First-principles data

* Hf2GaC in R-3m, (11-20) facet, 4.9 Å film: HSE06 computed band-gap energy 0.0 eV
* L12 VCo3, (111) facet, 4.0 Å film: r2SCAN (remark: doubtful) electronic density of states near the Fermi level (within about 0.2 eV) 0.544 states/eV per atom, spin polarization ratio near the Fermi energy -44.70 %, largest local magnetic moment (spin contribution) 1.928 μB
* Ca2ZnSn in P4/mmm, neutral antisite Ca on the Sn sublattice, 32-atom cell: r2SCAN electronic density of states near the Fermi level (within about 0.4 eV) 0.406 states/eV per atom
* Se (elemental selenium) in Pm-3m: WC electronic density of states near the Fermi level (within about 0.2 eV) 0.486 states/eV per atom, ⟨vF⟩ 16.18 10⁵ m/s
* BaSrRhGe in R3m, neutral N interstitial, 28-atom cell, from the pure elements: r²SCAN+SOC (remark: doubtful: it includes the strain energy of another functional's geometry) energy of formation 0.2 eV
* Zr2HfTaC2N2 in C2/m: r²SCAN+rVV10 electronic density of states near the Fermi level (within about 0.4 eV) 0.282 states/eV per atom
* U2Co3Si in P63/mmc: PBEsol electronic density of states near the Fermi level (within about 0.4 eV) 1.571 states/eV per atom, spin polarization ratio near the Fermi energy 3.07 %, largest local magnetic moment (spin contribution) 0.110 μB
* Mg4Cu2Zn in R-3m, (0001) facet, 14.1 Å film: r2SCAN avg. NN distance rNN 2.688 Å, z_max − z_min of the slab's atomic positions 12.53 Å, min. internuclear distance 2.647 Å
* ordered Ba0.5Ca0.5Au in P4/mmm, Rb on the Ba site, 1 in 8: r2SCAN electronic density of states near the Fermi level (within about 0.4 eV) 0.623 states/eV per atom
* AuGeAs2 in I-42d: HISS electronic density of states near the Fermi level (within about 0.4 eV) 0.349 states/eV per atom
* La2Rh3AuGa4 in P-4m2, neutral antisite Au on the La sublattice, 30-atom cell, from the pure elements: PBEsol energy of formation 2.9 eV
* NbTi2C3 in P-3m1, (10-10) facet, 10.7 Å film: r2SCAN E_vac − EF 4.1 eV
* Zr2Ta3Ir in P63/mmc, (10-10) surface, 4.8 Å film: TASK electronic density of states near the Fermi level (within about 0.2 eV) 1.027 states/eV per atom
* In2SiS2Se in P-1, nanosheet, 1 layer: r²SCAN+rVV10 avg. NN distance rNN 2.394 Å, separation of the outermost nuclei along the surface normal 4.215 Å, a-axis length 6.386 Å, b-axis lattice constant 8.355 Å
* Ba5Mg in C2/m: PET-OMat-S (machine-learned potential) volume per atom 57 Å³ per atom
* La5Sb3Br in P63/mcm: HSE06 electronic density of states near the Fermi level (within about 0.4 eV) 0.576 states/eV per atom
* ordered CuGa0.5Al0.5Te2 in I-4: r²SCAN+D3(BJ) computed widest band gap in the vicinity of the Fermi level 0.966 eV, computed E_gap (HOMO-LUMO) 0.966 eV [experimental value: CuGa0.5Al0.5Te2 (alloy, I-42d): band gap 1.42 eV (nanostructure)]
* Rb2PdF2Cl2 in Pmm2, neutral Cl vacancy, 28-atom cell, from the pure elements: LDA (remark: doubtful: it includes the strain energy of another functional's geometry) energy of formation 3.0 eV
* Hf3Fe in Cmcm: r2SCAN electronic density of states near the Fermi level (within about 0.4 eV) 1.083 states/eV per atom
* Y5CuGa4 in P4/mmm, (101) facet, 6.8 Å film: HISS (remark: doubtful: it includes the strain energy of another functional's geometry) E_surf 1.3 J/m2
* Cu10In5B5AsS19 in P1: LDA (remark: doubtful: the moment doesn't fit the electron count, so bands are partly filled on this k-mesh) largest local magnetic moment (spin contribution) 0.142 μB
* Ca3ZnAl3Ge2 in P31m, Cu on the Ge site, 1 in 6: LDA electronic density of states near the Fermi level (within about 0.4 eV) 0.347 states/eV per atom
* LaScVAsO8 in I-4m2: M11-L lowest photon energy hν with α ≥ 10 μm⁻¹ 4.131 eV, optical reflectivity at a wavelength of 589 nm 12.65 %, RI at 589 nm 2.104, 589 nm extinction coefficient 0.000, RI at 193 nm 2.335, 193 nm extinction coefficient 0.828
* TaVAl6 in P4/mmm: M06-SX electronic density of states near the Fermi level (within about 0.4 eV) 0.082 states/eV per atom
* Co5Pd4Ni in P3m1: WC (remark: doubtful: it includes the strain energy of another functional's geometry) enthalpy of formation 0.1 eV per atom
* KCd2F5 in Immm, S on the F site (3-fold site), 1 in 20: r²SCAN+D4 total spin moment per cell 1 μB, largest local magnetic moment (spin contribution) 0.606 μB
* Ti2Ta2Nb2C3 in C2/m: PBEsol min. internuclear distance 2.114 Å
* HfVBr6 in P-31m, neutral Hf self-interstitial, 24-atom cell: r2SCAN total spin moment per cell 9.003 μB, largest local magnetic moment (spin contribution) 2.484 μB
* MgAgCl3 in P21/m, (110) facet, 13.1 Å film: HSE06 computed band-gap energy 4.1 eV
* PbHg3Se4 in Pmn21: r2SCAN hole effective mass (harmonic mean over directions) 0.966 m_e
* TiRu3Al2 in P4/mmm, neutral antisite Ru on the Al sublattice, 24-atom cell, from the pure elements: PBEsol (remark: doubtful) energy of formation 2.1 eV
* SiP (silicon monophosphide) in R3m: CHGNet 0.3.0+D3(BJ) (machine-learned potential) (remark: doubtful: it relaxed to a cell whose proportions differ from the given one's by over 8%) volume per atom 20 Å³ per atom [experimental value: SiP (Cmc21): volume 20.64 Å³/atom (293 K, diffraction)]